First-principles data

crystal	space group	case	method	remark	result	expt.
ZrRhAs(1 1 0)	F-43m	t_film = 6.4 Å	r²SCAN+rVV10	doubtful: it includes the strain energy of another functional's geometry	specific surface energy 2.0 J/m²	-
In6P2As3Sb	P-4m2	antimony-site tin, on 1 of 4 sublattice sites	HSE06 hybrid DFT	-	computed energy gap between occupied and unoccupied states 0.000 eV; maximum site-projected spin moment 0.231 Bohr magnetons	-
YHf5N6(0 1 0)	C2/m	t_film = 9.6 Å	DFT (PBEsol)	-	DOS near EF (about ±0.2 eV) 0.393 states/eV per atom	-
W2Se3Te	P2/m	tellurium-site arsenic, on 1 of 4 sublattice sites	DSH	doubtful	computed largest eigenvalue gap in the neighborhood of the Fermi level 0.842 eV; net spin magnetisation per cell 0.250 Bohr magnetons; maximum site-projected spin moment 0.055 Bohr magnetons	-
LaNi4In6(0 0 1)	I-42m	t_film = 14.2 Å	DFT (PBEsol)	-	DOS near EF (about ±0.2 eV) 0.734 states/eV per atom	-
RbLiZnO2	C2/m	zinc-site gold, on 1 of 6 sublattice sites	DFT-LDA	doubtful: it includes the strain energy of another functional's geometry	substitution energy E_sub 4.0 eV	-
AgRh3Pt5	Fmm2	-	DFT-LDA	-	DOS near EF (about ±0.4 eV) 1.621 states/eV per atom	-
Ca2CdO3(10-10)	P-3m1	t_film = 5.9 Å	rSCAN	doubtful: it includes the strain energy of another functional's geometry	specific surface energy 1.6 J/m²	-
In2Bi2S2SeTe3	Imm2	-	MACE-MPA-0 (machine-learned potential)	-	maximum zone-centre vibrational frequency of the computational cell 209.8 cm^-1	-
Sn2Se3	R-3m	-	HISS	-	DOS near EF (about ±0.2 eV) 0.261 states/eV per atom	-
TaP	I4_1md	-	HSE06 hybrid DFT	-	computed VBM–CBM gap 0.0 eV	band gap = 0 eV (metallic, no gap)
Zr2TaS6	-	neutral tantalum-on-zirconium antisite in a sheet, 27 atoms/cell	DFT (PBEsol)	doubtful: this method may have relaxed the cell to another structure than the given one	DOS near EF (about ±0.4 eV) 0.424 states/eV per atom	-
Ni3Al2	Fdd2	-	MACE-MPA-0 (machine-learned potential)	-	minimum optical phonon frequency ω_min at the Γ point (imaginary modes negative) 88.86 cm^-1	-
Cs2NaTbCl6	Fm-3m	-	MGGAC	-	maximum site-projected spin moment 5.822 Bohr magnetons	-
KNi2Sb2P2	Immm	(100) surface, 15.7 Å film	r2SCAN meta-GGA	-	specific surface energy 0.8 J/m²	-
TiMoReS6	Cm	nanosheet, 2-layer	r²SCAN+D3(BJ)	-	cleaving energy 0.5 J/m²	-
TaRuCu2	I4/mmm	-	r²SCAN+SOC	-	DOS near EF (about ±0.2 eV) 0.393 states/eV per atom; ⟨vF⟩ 4.278 10⁵ m/s	-
RhMnSe4	P2/m	sheet, 2 layers	MS0	-	workfunction 5.6 eV	-
Ag2CdSiS4	Pmn2_1	cadmium-site vanadium, on 1 of 4 sublattice sites	BEEF-vdW	-	net spin magnetisation per cell 3 Bohr magnetons; maximum site-projected spin moment 2.529 Bohr magnetons	-
EuZn2Si2	Fmmm	-	mBEEF	-	computed VBM–CBM gap 0.0 eV	-
ScCoNiGe2	I-4m2	neutral Sc-on-Ge antisite, 25-atom cell	r2SCAN meta-GGA	-	DOS near EF (about ±0.4 eV) 0.513 states/eV per atom; near-EF spin polarization 5.53 %; net spin magnetisation per cell 5.684 Bohr magnetons; maximum site-projected spin moment 1.142 Bohr magnetons	-
Li3Ag6Au2	C2/m	-	r2SCAN meta-GGA	-	DOS near EF (about ±0.4 eV) 0.256 states/eV per atom; mixing enthalpy with respect to C2/m Li3Au8 and C2/m Li3Ag8 -29.66 meV/atom	-
TiNb3C2P2(11-20)	P3m1	t_film = 6.5 Å	HSE06 hybrid DFT	-	DOS near EF (about ±0.2 eV) 0.411 states/eV per atom	-
Zr3Ta3Al2C4	P3m1	aluminum-site zinc (next to 6 Al, 3 Ta and 3 Zr), on 1 of 6 sublattice sites	r2SCAN meta-GGA	-	substitution energy E_sub 0.7 eV	-